Simulation summary

formula; case; method; refractive index at 589 nm with excitons; experiment
MgGeO3 ilmenite; +0.5% strain applied along the [0001] axis; HSE06+BSE; 1.922; unstrained MgGeO3 (phase not stated): refractive index = 1.741 (at 589 nm, least principal value)
orthorhombic PbO; -; HSE06+BSE; 2.839; refractive index = 2.61 (mineral optics)